First-principles data

Ag2Au4Ga3Al3O12 [C2/m], no spin by HSE06 hybrid DFT -> ΔH_f -1.61 eV atom⁻¹
PtSn2Te [P-3m1] by r2SCAN+rVV10 -> ΔH_f -0.29 eV atom⁻¹
SrW4Re2N9 [Amm2, No. 38] by r2SCAN meta-GGA -> mean atomic volume 12.3 Å^3/atom
Zr2Tc2C3 [C2/m, No. 12] by r2SCAN meta-GGA -> modulus of elasticity in shear 134 GPa, Young's modulus 338 GPa
CsAgI2 [Pcca, No. 54] by r2SCAN+rVV10 -> ΔH_f -1.03 eV atom⁻¹
Ce3BiGe4O16 [C2, No. 5] by r2SCAN meta-GGA (remark: the magnetic order is undecided) -> magnetic moment 0.03 Bohr magnetons per atom
LaSc2O4 [Cmcm, No. 63] by r2SCAN meta-GGA -> ΔH_f -3.60 eV atom⁻¹
BaGd4Si3O13 [P63] by r2SCAN meta-GGA -> mean atomic volume 13.2 Å^3/atom
MgRhSn2 [C2/m] by r2SCAN meta-GGA -> B_0 84 GPa
15R-carborundum [R3m, No. 160] by evGW0 -> calculated band-gap energy 3.27 eV; vs measured: band gap 3.0 eV (15R, indirect)
Ag2Ir3O9 [I23, No. 197] by r2SCAN meta-GGA -> ρ_calc 7.95 g/cm³, cohesion energy 4.34 eV atom⁻¹, total density of states (TDOS) at E_F 0.334 per eV per atom
LiTl2In3F12 [R-3m], (0001) surface by r2SCAN meta-GGA -> E_surf 0.17 J m-2
Cu5SiAsS7 [P2_1, No. 4] by r2SCAN meta-GGA -> calculated band-gap energy 0.60 eV
Fe7Pd3 [P-1, No. 2] by r2SCAN meta-GGA -> modulus of elasticity in shear 49 GPa, Young's modulus 134 GPa; vs measured: Fe7Pd3 (alloy, Fm-3m): Young's modulus 72 GPa (295 K, vibrating reed)
MgAg7BeIn23As16Se16 [P1] by r2SCAN meta-GGA -> modulus of elasticity in shear 20 GPa, Young's modulus 54 GPa
MgCdZn2S4 [I-4, No. 82] by HSE06 hybrid DFT -> calculated minimum direct band gap 3.22 eV, calculated band-gap energy (incl. SOC) 3.20 eV
AlGeSe [P-3m1] by HSE06+D3 -> magnetic moment 0.00 Bohr magnetons per atom
AcO [P-3m1], (01-13) surface by r2SCAN+rVV10 -> E_surf 0.75 J m-2
VFeB6 [P63/mmc] by r2SCAN meta-GGA -> max. atomic moment 2.28 Bohr magnetons, magnetization 0.00 T, modulus of the electron spin polarization P(E_F) 0.00 %, energy of the lowest non-ferromagnetic order relative to the ferromagnetic state -107 meV per magnetic atom
Nb4C3Sb2 [P-3m1, No. 164] by r2SCAN+rVV10 -> mean atomic volume 15.9 Å^3/atom
K2BeS2 [Ibam], (010) surface by r2SCAN meta-GGA -> IP 3.37 eV
Be8Se3S5(110) surface [Cm, No. 8] by r2SCAN meta-GGA -> E_surf 0.56 J m-2
Co2NiGe3(001) surface [Cmmm, No. 65], slab: large by r2SCAN meta-GGA -> E_ads(H) from r2SCAN -0.83 eV, E_ads(Cl) from r2SCAN -1.13 eV, r2SCAN-calculated ΔΔE_ads(H − Cl) 0.30 eV
strontium scandate (SrSc2O4) [Cmcm, No. 63] by derived from the study of a defect (r2SCAN, against HSE06's band edges), and from the study of self-trapping (r2SCAN, with the carrier's self-interaction removed) -> energy cost of replacing a hole with a proton -1.63 eV